Calculated properties

| Formula | Symmetry | Case | measured | Method | Result |
|---|---|---|---|---|---|
| argutite (germania) | - | - | shear modulus = 150.9 GPa (rutile, 293 K, Hill average of single-crystal elastic constants, ultrasonic pulse), Young's modulus = 378 GPa (tetragonal), C11 = 337.2 GPa (single crystal, ultrasonics), C12 = 188.2 GPa (rutile structure, 298 K), C13 = 187.4 GPa (rutile structure, 298 K), C33 = 599.4 GPa (rutile structure, 298 K) | DFT (PBEsol) | shear modulus (VRH average) 132.8 GPa; Hill-averaged Young's modulus 334.0 GPa; C11 293.6 GPa; C12 171.6 GPa; C13 166.8 GPa; C33 534.0 GPa |
| zincblende gallium arsenide | F-43m | (001)-plane biaxial strain: +3% | unstrained GaAs (zincblende, F-43m): density = 5.32 g/cm³ (300 K) | DFT (PBEsol) | density 5.126 g/cc; mean distance to the closest neighbouring atom 2.480 Å; shortest bond length from As to its first coordination sphere 2.480 Å; first-shell As bond distance (max.) 2.480 Å; out-of-plane strain normal to (001) -2.778 % |